DFT results

At the HSE06 level, NiNa₂O₂ (No. 166) (remark: doubtful: it relaxed to a cell whose proportions differ from the given one's by over 8%) shows a magnetic moment per atom of 0.4 μB per atom. According to LDA, chromium ditelluride (No. 205) has a magnetic moment per atom of 0.9 μB per atom. Experimentally, CrTe2 (P-3m1) has a saturation moment per atom of 0.5667 μB. According to PBEsol, SnCuF₆ (No. 2) (-3% uniaxial strain along [010]) has a magnetic moment per atom of 0.1 μB per atom. At the r2SCAN level, cubic perovskite calcium ferrate(IV) (No. 221) shows a magnetic moment per atom of 0.7 μB per atom.